Q: What does r2SCAN give for rock-salt NbC (Fm-3m) (remark: without LO-TO splitting)?
A: The ω_max(Γ) is 511 cm⁻¹.
As measured, NbC (Fm-3m) has a zone-centre TO phonon of 17 THz (zone-centre optical mode, TO and LO not distinguished).

Q: What does PBE+D3 give for Ruddlesden-Popper strontium orthostannate (No. 139) (biaxially strained by +2% in the (100) plane)?
A: The directionally averaged hole effective mass (harmonic mean) is 1.394 mₑ.

Q: What does PBEsol give for hexagonal nickel selenide (biaxially strained by -2% in the (0001) plane)?
A: The volume per atom is 14.5 A^3/atom.
Measurements on unstrained NiSe (P63/mmc) find a volume of 15.51 Å³/atom (diffraction).

Q: What does SCAN give for NbMo2N3 (P-3m1)?
A: The electronic DOS in a window of about ±0.4 eV centered on the Fermi energy is 0.428 states/eV per atom.